DFT results

Pb2CSn [Ama2] / r2SCAN / mean atomic volume 26 Å^3/atom
Hf3AuN [Pm-3m], -1% biaxial strain in the (110) plane / PET-OMat-S (machine-learned potential) / mean atomic volume 17 Å^3/atom
Co2La2Mg [Cmmm], ε_[001] = -2.4%, uniaxial / SevenNet-l3i5 (machine-learned potential) / mean atomic volume 23 Å^3/atom
Sb2S2Se [Immm] / MS-B86bl / mean atomic volume 28 Å^3/atom
CuCd2ScTe4 [I-42m] / GAM / mean atomic volume 36 Å^3/atom
B2F3I3 [P-6], at a pressure of 1 GPa / LDA / mean atomic volume 23 Å^3/atom
Au, biaxial ε_∥ = -1.5%, (111) plane / r2SCAN / mean atomic volume 17 Å^3/atom; vs measured: unstrained Au (Fm-3m): volume 16.88 Å³/atom (293 K, diffraction)
hexagonal close-packed Lu / MACE-MPA-0 (machine-learned potential) / mean atomic volume 29 Å^3/atom; vs measured: volume 29.69 Å³/atom (diffraction)
In2N4ScY [I-4m2] / PET-MAD-S 1.6 (machine-learned potential) / mean atomic volume 13 Å^3/atom
C2Hf3NbSi2 [P3m1] / revTPSS / mean atomic volume 15 Å^3/atom
MoRu6 [C2/m], biaxial ε_∥ = -0.8%, (001) plane / SevenNet-l3i5 (machine-learned potential) / mean atomic volume 14 Å^3/atom
AgAu8 [I4/mmm], ε_[110] = -1%, uniaxial / PET-OMat-S (machine-learned potential) (remark: doubtful: it relaxed to a cell whose proportions differ from the given one's by over 8%) / mean atomic volume 18 Å^3/atom
FeO [P6_3/mmc], parallel magnetic moments / LDA+U / mean atomic volume 11 Å^3/atom; vs measured: FeO (R-3m): volume 10.07 Å³/atom (8 K, diffraction)
Ag4O5W [I4/m], biaxial ε_∥ = -2%, (001) plane / r2SCAN / mean atomic volume 13 Å^3/atom
AgAlMg2Te4 [I-42m] / r2SCAN+rVV10 / mean atomic volume 32 Å^3/atom
O12Rh2Y5 [C2/m], at a pressure of 8 GPa / MACE-MPA-0 (machine-learned potential) / mean atomic volume 13 Å^3/atom